First-principles data

1. ScInGa2O6 [No. 156], at 6 GPa: DFT-PBEsol calculated smallest direct gap 2.178 eV
2. ordered Ge2.5Si0.5N4 [No. 82], +1.5% biaxial strain in the (001) plane: HSE06@PBE calculated smallest direct gap 3.278 eV
3. Li3SrAlTe4 [No. 215], +2% biaxial strain in the (001) plane: DFT (LDA) calculated smallest direct gap 1.356 eV
4. Pb3SO6, sheet: PBE0@PBE calculated smallest direct gap 4.547 eV
5. ordered In0.25Al0.75P0.5Sb0.5 [No. 6], on the lattice of InGa3P2Sb2: DFT-PBE (remark: doubtful: the gap is so narrow that the bands may be crossed or inverted) calculated smallest direct gap 0.083 eV
6. ordered MgSn0.5Si0.5N2 [No. 82], +1.6% uniaxial strain along [001]: DFT-PBE calculated smallest direct gap 2.277 eV
7. AlN [F-43m], +1.6% biaxial strain in the (110) plane, other dimensions held: GW (G0W0@PBE) calculated smallest direct gap 5.193 eV; vs measured: AlN (F-43m): smallest direct gap 5.93 eV (film, spectroscopic ellipsometry)
8. rutile titanium dioxide, +1% uniaxial strain along [100]: GFN1-xTB (tight binding) calculated smallest direct gap 1.480 eV; vs measured: unstrained TiO2 (rutile, P42/mnm): smallest direct gap 3.2 eV
9. HgCd2SSe2 [No. 44]: DFT-PBE (remark: doubtful: the gap is so narrow that the bands may be crossed or inverted) calculated smallest direct gap 0.106 eV
10. B6P (boron subphosphide) [No. 166], at 1.5 GPa: HSE06@PBE (remark: doubtful: the k-points may have missed a band edge, or a crossing of bands) calculated smallest direct gap 3.530 eV
11. ordered W0.5Mo0.5S2 [No. 187]: PBE+D3(BJ) calculated smallest direct gap 1.545 eV; vs measured: W0.5Mo0.5S2 (alloy, 2H, P63/mmc): smallest direct gap 1.94 eV (80 K, reflectance spectroscopy)
12. ScPb2SbO6 [No. 225]: DFT-HSE06 calculated smallest direct gap 4.056 eV
13. SnS (tin monosulfide), sheet: DFT-r2SCAN calculated smallest direct gap 1.810 eV
14. Sc2InN3 [No. 139]: HSE03 calculated smallest direct gap 1.444 eV
15. GeZrO4 [No. 7], on the lattice of HfZrO4: r2SCANh calculated smallest direct gap 4.159 eV
16. NaLaScNbO6 [C2/m], +2% uniaxial strain along [100]: DFT-PBE calculated smallest direct gap 3.154 eV
17. SrCd4S5 [No. 166]: DFT (LDA) calculated smallest direct gap 0.640 eV
18. NaInSe2 [No. 166]: HSE06@PBE calculated smallest direct gap 2.070 eV
19. paraelectric LiNbO3 [R-3c], +1.5% biaxial strain in the (0001) plane: HSE06@PBE calculated smallest direct gap 4.611 eV; vs measured: unstrained LiNbO3 (R3c): smallest direct gap 4.3 eV (single crystal, 298 K, direct transition)
20. AlTaO4 [I41md], +3% biaxial strain in the (001) plane, other dimensions held: HSE06@PBE calculated smallest direct gap 4.654 eV
21. Sn2GeS6, sheet, on the lattice of Sn2GeSe6: DFT-HSE06 calculated smallest direct gap 2.261 eV
22. Cs2TlBiCl6 [No. 225]: DFT (LDA) calculated smallest direct gap 1.991 eV
23. MgSiN2 [P3m1]: DFT-PBE calculated smallest direct gap 1.456 eV; vs measured: MgSiN2 (Pna21): smallest direct gap 6.35 eV (film, optical transmittance)
24. ordered Cd0.5Zn0.5Te [No. 160], -3% biaxial strain in the (0001) plane: HSE06@PBE calculated smallest direct gap 1.544 eV